Compound & Symmetry & Case & Theory & Remark & Result & measured \\
\hline
Co2AlSi2 & P-3m1 & - & WC & - & D(E) averaged from about 0.2 eV below to about 0.2 eV above E$_{F}$ 0.294 states/eV per atom & - \\
BiSe2 & P-1 & at 3 GPa & rVV10 & - & calculated minimum direct band gap 0.237 eV & - \\
ordered In$_{0.75}$Al$_{0.25}$P & Cm & - & HSE06@PBE & - & calculated minimum direct band gap 1.868 eV & In0.75Al0.25P (alloy, P63mc): band gap 2.05 eV (nanostructure, 300 K, cathodoluminescence) \\
UO$_{3}$ & P2$_{1}$2$_{1}$2$_{1}$ & - & HSE & - & calculated bandgap energy 4.02 eV & UO3 (phase not stated): band gap 2.3 eV \\
C4H12F4O2Se2Sn2 & P-1 & +2.4% uniaxial strain along [100] & r2SCAN+D3(BJ)-ATM & - & m$_{h}$* (harmonic average over directions) 2.275 m_e & - \\
SbAs$_{5}$S$_{3}$Se$_{6}$ & Cm & - & r2SCAN+D3(BJ) & - & minimum first-shell distance around S 2.374 Å; maximum first-shell S–neighbour separation r$_{max}$ 3.089 Å & - \\
scheelite LuVO$_{4}$ & - & (110)-plane biaxial strain: -1.2% & r²SCAN & - & lattice parameter c 10.87 Å; mass per unit volume 7.133 g cm⁻³; mean distance to the closest neighbouring atom 1.821 Å; minimum first-shell distance around V 1.721 Å; maximum first-shell V–neighbour separation r$_{max}$ 1.734 Å; out-of-plane strain normal to (110) 1.209 % & unstrained LuVO4 (zircon type, I41/amd): density 6.23 g/cm³ \\
HfPtSnS$_{6}$ & Cm & - & TM & doubtful: it includes the strain energy of another functional's geometry & formation energy per atom -0.86 eV atom⁻¹ & - \\
Mn$_{3}$Zn$_{11}$ & Immm & (001)-plane biaxial strain: -3% & r²SCAN & - & net spin moment 0.74 Bohr magnetons per atom & - \\
ZnBi$_{2}$PbO$_{6}$ & R3 & - & GGA-PBEsol & - & formation energy per atom -1.17 eV atom⁻¹ & - \\
Ru$_{3}$CoNi$_{4}$ & P4/mmm & - & PBEsol+DMFT & - & largest paramagnetic-state d-shell local moment at long times 1.095 Bohr magnetons; largest instantaneous d-shell moment m$_{inst}$ 1.672 Bohr magnetons; ratio of the quasiparticle effective mass to the band mass 1.980 & - \\
Ni$_{5}$Au & P4/mmm & - & r²SCAN & - & transverse sound velocity v$_{t}$ of the polycrystalline aggregate 2.545 km s⁻¹; Debye temperature (elastic) 373.3 K & - \\
Mn$_{5}$Co & P$\bar{6}$2m & under +1.5% shear between [0001] and [11$\bar{2}$0] & WC & - & D(E) averaged from about 0.2 eV below to about 0.2 eV above E$_{F}$ 1.235 states/eV per atom & - \\
Hf$_{4}$Fe$_{4}$Cu$_{2}$Rh$_{2}$AlIn$_{3}$ & Fmm2 & (001)-plane biaxial strain: +0.5% & r²SCAN & doubtful & elastic strain energy 0.535 meV/atom; ⟨σ$_{∥}$⟩ (tension positive) 1.034 GPa & - \\
NiPd$_{3}$ & Cmmm & at the lattice parameters of PtPd$_{3}$ & GGA-PBEsol & - & D(E) averaged from about 0.2 eV below to about 0.2 eV above E$_{F}$ 1.785 states/eV per atom; Fermi-surface average of v$_{F}$ 2.424 10⁵ m/s; degree of spin polarisation around E$_{F}$ -61.02 %; modulus of rigidity (Hill average) 55.78 GPa; isotropic Young's modulus in the Voigt–Reuss–Hill (VRH) scheme 147.9 GPa; maximum atom-resolved spin moment 0.948 Bohr magnetons & - \\
Ta$_{2}$Nb$_{4}$As$_{3}$P$_{3}$ & Cm & - & r²SCAN & - & formation energy per atom -0.90 eV atom⁻¹ & - \\
NbSn$_{4}$S$_{8}$Se$_{2}$ & P3m1 & - & DFT-LDA & - & D(E) averaged from about 0.4 eV below to about 0.4 eV above E$_{F}$ 0.177 states/eV per atom & - \\
Pd$_{3}$Ir & P6$_{3}$/mmc & - & WC & - & D(E) averaged from about 0.2 eV below to about 0.2 eV above E$_{F}$ 1.846 states/eV per atom & - \\
LiFe3C & Pm-3m & - & GGA-PBEsol & - & net spin moment 1.00 Bohr magnetons per atom & - \\
Ag$_{2}$ReF$_{6}$ & P$\bar{3}$m1 & - & AM05 & doubtful & m$_{h}$* (harmonic average over directions) 5.150 m_e & - \\
HfVSeTe$_{3}$ & Pm & - & r2SCAN+rVV10 & - & mass per unit volume 7.101 g cm⁻³; mean distance to the closest neighbouring atom 2.684 Å; lattice parameter a 6.557 Å; b-axis lattice constant 3.747 Å; lattice parameter c 6.579 Å; β (conventional cell) 90.69 deg & - \\
MoPd$_{4}$Ag & Pmmm & (010)-plane biaxial strain: +2.4% & r²SCAN & - & D(E) averaged from about 0.2 eV below to about 0.2 eV above E$_{F}$ 0.549 states/eV per atom; elastic strain energy 10.73 meV/atom; ⟨σ$_{∥}$⟩ (tension positive) 4.385 GPa & - \\
CS$_{2}$ & P4$_{2}$/mnm & at p = 1.5 GPa & rev-vdW-DF2 & doubtful & m$_{h}$* (harmonic average over directions) 0.783 m_e & - \\
Ca$_{2}$NiAu$_{3}$Ga$_{4}$ & P$\bar{4}$m2 & (100)-plane biaxial strain: +1.2% & MACE-MPA-0 (machine-learned potential) & - & elastic strain energy 1.404 meV/atom; ⟨σ$_{∥}$⟩ (tension positive) 0.903 GPa & - \\